We ran LAK on H_i (q = 0) in platinum (Pt) (supercell size: 27 atoms, reference: pure elements) (remark: doubtful: it includes the strain energy of another functional's geometry) and found that its formation energy is 0.9 eV. When orthorhombic Ge1 Se2 Sn1 (Pmc21) is calculated with rev-vdW-DF2, the cell volume per atom is 25 Å^3/atom. When a 2D sheet of hexagonal Br1 P1 V1 (P63mc) (number of layers: 3) is calculated with PBE+D3(BJ), the density of states within about 0.2 eV of the Fermi energy is 0.858 states/eV per atom, the near-E_F spin polarization is -25.45 % and the maximum atom-resolved spin moment is 0.362 μB. We ran DFT (PBEsol) on orthorhombic O4 Si1 Sn1 (100) (Pmn21) (8.9 Å thick) and found that its surface energy per unit area is 1.4 J/m^2. When V_Cu (q = 0) in θ-CuGa2 (supercell size: 24 atoms) is calculated with DFT-LDA, the density of states within about 0.4 eV of the Fermi energy is 0.294 states/eV per atom. We ran r2SCAN meta-GGA on Al2B2PN3 (P-6m2) and found that its density of states within about 0.4 eV of the Fermi energy is 0.055 states/eV per atom. We ran rev-vdW-DF2 on a 2D sheet of monoclinic Pt3 S2 Se4 (C2/m) (1L nanosheet) and found that its ionization energy is 5.9 eV. Measurements on Al (fcc, Fm-3m) find a work function of 4.08 eV. We ran MS2 on hexagonal close-packed aluminum (0001) (4.7 Å thick) and found that its work function Φ is 4.2 eV. Experiment gives In2O3 (Ia-3) an electron affinity of 4.5 eV. We ran DFT (PBEsol) on a (100)-oriented surface of monoclinic indium oxide (In2O3) (C2/m) (17.4 Å thick) and found that its electron affinity χ is 5.7 eV. When H_i (q = 0) in rhombohedral Al2 C1 Te1 (R3m) (supercell size: 28 atoms, reference: pure elements) is calculated with PBE+D3(BJ), the formation energy is -0.1 eV. We ran PET-OMAD-S (machine-learned potential) on rhombohedral Cu1 In1 S1 Se1 (R3m) and found that its softest optical mode frequency at q = 0 (negative if unstable) is 25.51 1/cm. We ran HSE06 hybrid DFT on trigonal Al2 As1 Sb1 (11-20) (P3m1) (10.4 Å thick) and found that its electron affinity χ is 3.7 eV. We ran PET-OMat-S (machine-learned potential) on a (100)-oriented surface of tetragonal CsRb4Ca2As3 (cesium rubidium calcium arsenide) (I4/mmm) (5.5 Å thick) and found that its surface energy per unit area is 0.2 J/m^2. We ran DFT (PBE) on a sheet of Pb2Sn2S3O (remark: doubtful: the cell and its end members may not have kept one structure) and found that its alloy formation energy referenced to the corresponding PbSnO2 and PbSnS2 sheets is 66.84 meV/atom. As measured, KLuS2 (R-3m) has an optical gap of 4.03 eV (at room temperature, by photoluminescence excitation, on Eu-doped single-crystalline platelets). When Bi substituting for S in KLuS2 (C2/m) (under -1.5% of biaxial strain in the (10-10) plane, 1 in 18) is calculated with r2SCAN0 (remark: doubtful), the theoretical largest E_g near the Fermi energy is 1.625 eV. When Sb substituting for Bi in KBi2 (Fd-3m) (1 in 16) is calculated with r2SCAN meta-GGA (remark: doubtful: the k-mesh, or the interpolation on it, may be too coarse), the lattice parameter along the a axis is 9.473 Å.